A neutral P antisite on the As site (P_As) (site 4 of 5) in Al₆PAs₅ (space group P3m1) (36-atom supercell, referenced to the pure elements) was studied in PBEsol+D3(BJ) (remark: doubtful: it includes the strain energy of another functional's geometry), where its formation energy equals -0.27 eV.
Within HSE06@PBE, the (001) facet of tetragonal γ-LiAlO₂ (film 6.3 angstroms in thickness) is found to have a calculated smallest direct gap of 5.524 eV.
Within PBEsol, a nanosheet of Hf₃SnSe₈ (space group P3̄m1) (number of layers: 1) (remark: doubtful: it includes the strain energy of another functional's geometry) is found to have a formation energy of -1.03 eV/atom.
Within MACE-MPA-0 (machine-learned potential), TaIrSi2 (space group Pmn21) is found to have a formation energy of -0.37 eV/atom.
A neutral vacancy on the Hg sublattice (V_Hg) in ordered Hg₀.₂₅Zn₀.₇₅S (space group P4̄m2) (biaxial ε_∥ = +1.2%, (001) plane in the ordered lattice's basis, cell size 32 atoms) was studied in HSE06, where its calculated widest gap near the Fermi level equals 1.927 eV and its calculated gap between filled and empty levels equals 0.000 eV.
The (110) facet of β-cristobalite SiO₂ (space group I4̄2d) (film 8.8 angstroms in thickness) was studied in PBEsol, where its surface energy equals 2.04 J/m2. Experimentally, SiO2 (phase not stated) has a mean surface energy of 0.287 J/m².
Within PBE, a nanosheet of Pd₂TeSe₂S is found to have an energy of mixing from Pd2TeSe3 and Pd2TeS3 as such sheets of 8.612 meV/atom.
Within PBE, the (001) surface of B20 MnSi (space group P213) (6.8 Å film) is found to have a mean distance to the nearest neighbour of 2.357 Å, a distance between the film's outermost nuclei of 5.338 Å and a shortest distance between two atoms of 2.339 Å.
Within PBE, the (110) facet of NiCu (space group Pm3̄m) (film 6.0 angstroms in thickness) is found to have a surface energy of 1.77 J/m2.
Within revPBE, cubic CaSnO₃ is found to have a volume of 13.6 Å³/atom. In the lab, CaSnO3 (Pm-3m) shows a volume of 12.28 Å³/atom (diffraction).
Within GW (G0W0 from PBE), Li₂TaNbO₆ (space group R3) is found to have a calculated band gap of 5.04 eV.
Within MACE-MPA-0+D3(BJ) (machine-learned potential), a neutral vacancy on the P sublattice (V_P) (next to 3 Al and 1 In) in InAl₂P₃ (space group Imm2) (30-atom supercell, referenced to the pure elements) is found to have a formation energy of 3.08 eV.
Within PBEsol, HfMoZrTiO₈ (space group P2) is found to have a volume of 13.0 Å³/atom.
Within PBE, a neutral In-on-Ga antisite (next to 4 As) in InGa2NAs2 (space group P3m1) (24-atom cell, from the pure elements) (remark: doubtful: it includes the strain energy of another functional's geometry) is found to have a formation energy of 0.97 eV.
Within PBEsol, a Cd dopant on an Ag site (Cd_Ag) (site 1 of 2) in Ag₂O₈IBr (space group I4̄) (x_Cd = 12.5%) is found to have a lattice constant a of 5.198 Å, a lattice constant c of 11.92 Å, a mean distance from the doped site to its 8 nearest neighbours of 2.468 Å and a change in volume per atom of -0.742 %.
Within PET-OMat-S (machine-learned potential), a neutral Na vacancy in O3-type NaCrS2 (space group R-3m) (28-atom cell, from the pure elements) is found to have a formation energy of 1.86 eV.
Within PBEsol, a neutral Cu interstitial defect (Cuᵢ) in InGaO₃ (space group R3̄) (40-atom supercell, referenced to the pure elements) is found to have a formation energy of 3.25 eV.
Within HSE06, a neutral vacancy on the Ge sublattice (V_Ge) in ordered Sn₀.₅Ge₀.₅O₂ (space group Cmmm) (24-atom supercell) is found to have a calculated widest gap near the Fermi level of 1.303 eV, a calculated gap between filled and empty levels of 0.000 eV, a net spin moment of the cell of 4 μB and a largest spin moment on one atom of 0.575 μB.
Within HSE06@PBE, ordered MgS₀.₇₅Te₀.₂₅ (space group P3m1) is found to have a calculated band gap of 2.17 eV.
Within PBEsol, the (100) surface of Ba2Ca5 (space group C2/m) (19.7 Å film) is found to have a density of states within about 0.2 eV of the Fermi level of 1.488 states/eV per atom.
Within PBE+D3(BJ), a nanosheet of InS (space group P6̄m2) (number of layers: 1) is found to have an ionization energy of 6.42 eV.
Within PBE, the (0001) surface of beta-Sn3N4 (space group P63/m) (3.4 Å film) (remark: doubtful: it includes the strain energy of another functional's geometry) is found to have a surface energy of 0.87 J/m2.
A Sc dopant on a Ca site (Sc_Ca) in CaHgGeSb₂ (space group P6̄m2) (1 out of 6) was studied in r2SCAN, where its substitution energy equals 0.12 eV.
Within PBEsol, Pd2SeO (space group Fmmm) is found to have an energy of mixing from PdO and PdSe in the P42/mmc structure of 174.8 meV/atom.
Within PET-OMAD-S (machine-learned potential), rock-salt ScN is found to have a shear modulus (Hill average) of 162.2 GPa, a Young's modulus (Hill average) of 379.6 GPa, an elastic constant C11 of 404.2 GPa, an elastic constant C12 of 85.39 GPa, an elastic constant C44 of 164.2 GPa and a Poisson's ratio (Hill average) of 0.170.
LaYScAlO₆ (space group I4̄) was studied in PBE, where its calculated band gap equals 3.50 eV.
Within MACE-MPA-0 (machine-learned potential), a neutral vacancy on the Si sublattice (V_Si) (site 3 of 4) in ordered Hf₀.₅Ti₀.₅Si₂ (space group Amm2) (30-atom supercell, referenced to the pure elements) is found to have a formation energy of 1.85 eV.
Hf₂TiN₃ (space group Immm) was studied in PET-MAD-S 1.6 (machine-learned potential), where its formation energy equals -1.93 eV/atom.
Within PBE, the (112̄0) facet of NbTaC (space group P3m1) (film 6.3 angstroms in thickness) is found to have a work function of 3.49 eV.
An In dopant on a Sn site (In_Sn) in SnF₄ (space group I4/mmm) (1 out of 5) was studied in r2SCAN+D3(BJ) (remark: doubtful), where its lattice constant c equals 7.915 Å.
Within PBE, a Zr dopant on an Y site (Zr_Y) (8-fold site) in Y₃TaO₇ (space group Cmcm) (x_Zr = 8.33%) is found to have a lattice constant a of 7.422 Å, a lattice constant b of 10.55 Å, a lattice constant c of 7.443 Å, a mean distance from the doped site to its 8 nearest neighbours of 2.341 Å and a change in volume per atom of -1.346 %.
The (010) surface of orthorhombic CsPbBr3 (space group Pnma) (9.1 Å film) was studied in PBEsol, where its mean distance to the nearest neighbour equals 2.959 Å, its distance between the film's outermost nuclei equals 7.074 Å and its shortest distance between two atoms equals 2.765 Å.